Computed values

ordered Ta0.5Nb0.5Co3Al2 (I4/mmm) by HSE06 => mean atomic volume 12.0 A^3/atom
Sc3C2 (P-3m1), at 10 gigapascals by r²SCAN => mean atomic volume 13.8 A^3/atom
K2PbCl6 (P-3m1) by mBEEF => mean atomic volume 29.8 A^3/atom
PbGeAs2 (I-42d) by r²SCAN => mean atomic volume 26.6 A^3/atom
Ag2AuTlTiO4 (P-42m) by MACE-MPA-0 (machine-learned potential) => mean atomic volume 21.4 A^3/atom
NaLa2TaO6 (P21/c) by CHGNet 0.3.0 (machine-learned potential) => mean atomic volume 14.2 A^3/atom
InGa2AlSb4 (R3m) by PET-MAD-S 1.6 (machine-learned potential) => mean atomic volume 30.6 A^3/atom
BiGaS3 (P2_1/m) by MACE-MPA-0 (machine-learned potential) => mean atomic volume 27.3 A^3/atom
LaCuO3 (R-3c), +2.4% uniaxial strain along [0001] by PET-OMat-S (machine-learned potential) => mean atomic volume 11.9 A^3/atom [expt.: unstrained LaCuO3 (R-3c): volume = 11.54 Å³/atom (diffraction)]
γ-N, at 2 gigapascals by PBEsol+D3(BJ) => mean atomic volume 15.5 A^3/atom
ordered Ge0.5Si0.5O2 (P2/c) by LDA => mean atomic volume 8.3 A^3/atom
NiAs-type AlAs (P63/mmc), +2.4% biaxial strain in the (0001) plane by optB88-vdW => mean atomic volume 19.8 A^3/atom [expt.: unstrained AlAs (F-43m): volume = 22.67 Å³/atom (diffraction)]